First-principles data

tetragonal RhAu2Zn3 (P4/mmm); r²SCAN+SOC; atomic volume: 14.8 A^3/atom
YNiGa2 (Cmcm); DFT-r2SCAN; atomic volume: 17.1 A^3/atom [lab value: volume = 17.18 Å³/atom (diffraction)]